Formula; Space group; Method; Result; measured
theta-Al₂O₃; -; rigid-ion Morse (force field); atomic volume 9 Å^3/atom; volume = 9.37 Å³/atom (diffraction)
Ge1 Si1 Sn2; P3m1; DFT (LDA); DOS near E_F (about ±0.4 eV) 0.114 states/eV per atom; -